First-principles data

FeCaOS (space group P2_1) (-2.4% biaxial strain in the (100) plane) was studied in r2SCAN+rVV10, where its maximum local spin moment equals 3.169 μB.

Within HISS, NiCo3F4Br4 (space group Cm) is found to have a maximum local spin moment of 2.693 μB.

Within r2SCAN+rVV10, CoSrF6 (space group R-3m) is found to have a maximum local spin moment of 3.471 μB.

CuB2O4 (space group C2/c) was studied in PBEsol (remark: not the ground state), where its maximum local spin moment equals 0.635 μB.

Ba2ErBiO6 (space group Fm-3m) (on the lattice of Ba2ErSbO6) was studied in LDA+U, where its maximum local spin moment equals 2.931 μB.

ZnMnBaF6 (space group P312) was studied in PBEsol+U, where its maximum local spin moment equals 4.665 μB.

Fe2Na2OSe2 (space group I4/mmm) was studied in HSE06, where its maximum local spin moment equals 3.509 μB. As measured, it has an ordered moment of 3 μB (powder, for Fe, 57Fe Mössbauer hyperfine field extrapolated to 0 K).

PbFCl-type GdOCl was studied in PBEsol+SOC, where its maximum local spin moment equals 6.720 μB and its maximum on-site orbital magnetic moment (absolute value) equals 0.017 μB.

VSrF6 (space group R-3m) (-1% biaxial strain in the (11-20) plane) was studied in LDA+U, where its maximum local spin moment equals 0.935 μB.

Within HSE06, NiIrBa2O6 (space group Fm-3m) (+1% biaxial strain in the (001) plane) is found to have a maximum local spin moment of 1.793 μB and a strain energy of 1.714 meV atom⁻¹.

Within LDA, AlNiF6 (space group C2/m) (on the lattice of PtAlF6) is found to have a maximum local spin moment of 0.815 μB.

MnRb2Cl4Br2 (space group I4/mmm) (on the lattice of K2MnCl4Br2) was studied in BLYP, where its maximum local spin moment equals 2.924 μB.

Within r2SCAN+D3(BJ), VSe2 (space group R3m) (at 1 GPa) is found to have a maximum local spin moment of 1.089 μB.

Within LDA+U, Ni3PtO6 (space group R3) (+3% biaxial strain in the (0001) plane, other dimensions held) is found to have a maximum local spin moment of 1.654 μB.

NbCrBa2O6 (space group Fm-3m) was studied in r2SCAN+SOC (remark: not the ground state), where its maximum local spin moment equals 2.775 μB and its maximum on-site orbital magnetic moment (absolute value) equals 0.028 μB.

Within PBEsol+U, LaRuBiO6 (space group P312) is found to have a maximum local spin moment of 1.491 μB.

Within r2SCAN, MoCs2OBr5 (space group I4mm) (+3% biaxial strain in the (001) plane) is found to have a maximum local spin moment of 0.478 μB, a strain energy of 2.591 meV atom⁻¹ and an average in-plane stress (tensile positive) of 0.369 GPa.

Within HSE06, Ni2As2O7 (space group C2/m) (at 15 GPa) is found to have a maximum local spin moment of 1.755 μB.

Within HSE06, CoFCl (space group P2_1/m) is found to have a maximum local spin moment of 2.730 μB.

KFeO6Cl (space group P312) was studied in PBE0, where its maximum local spin moment equals 1.818 μB.

Within TPSS, BaNiZnF6 (space group P312) is found to have a maximum local spin moment of 1.710 μB.

V4SiTe8 (space group F-43m) was studied in HSE06, where its maximum local spin moment equals 2.127 μB.

Within PBEsol, Ba2IrZnO6 (space group Fm-3m) (remark: not the ground state) is found to have a maximum local spin moment of 1.095 μB.

Within r2SCAN+D3(BJ)-ATM, AlRuBa2O6 (space group Fm-3m) (+1.5% shear strain between [110] and [001]) (remark: not the ground state) is found to have a maximum local spin moment of 1.684 μB, a strain energy of 1.160 meV atom⁻¹ and a shearing stress of 2.025 GPa.

SbCrO3 (space group R3c) was studied in vdW-DF-cx, where its maximum local spin moment equals 2.614 μB.

CeRbS2 (space group R-3m) (+2.4% uniaxial strain along [1-100]) was studied in B1WC, where its maximum local spin moment equals 0.982 μB, its strain energy equals 3.197 meV atom⁻¹ and its longitudinal stress in uniaxial tension (+) or compression (−) equals 1.596 GPa.

BaNi (space group P63/mmc) (on the lattice of BaPt) was studied in r2SCAN+rVV10, where its maximum local spin moment equals 0.000 μB.

CoSiSO2 (space group Pmc2_1) (at 4 GPa) was studied in MS-B86bl, where its maximum local spin moment equals 1.005 μB.

CrHfSi2C4 (space group P3m1) (on the lattice of HfTaSi2C4) was studied in r2SCAN, where its maximum local spin moment equals 2.062 μB.

Within r2SCAN+D3(BJ), CuSiSO2 (space group Pmc2_1) (at 2 GPa) (remark: doubtful: the k-mesh, or the interpolation on it, may be too coarse) is found to have a maximum local spin moment of 0.271 μB.

Ba2CuNiO4 (space group C2/m) (-1% biaxial strain in the (001) plane) was studied in PBEsol, where its maximum local spin moment equals 0.481 μB, its strain energy equals 1.944 meV atom⁻¹ and its average in-plane stress (tensile positive) equals -2.032 GPa.

Within PBEsol+SOC, orthorhombic CuGeO3 (remark: not the ground state) is found to have a maximum local spin moment of 0.597 μB and a maximum on-site orbital magnetic moment (absolute value) of 0.038 μB.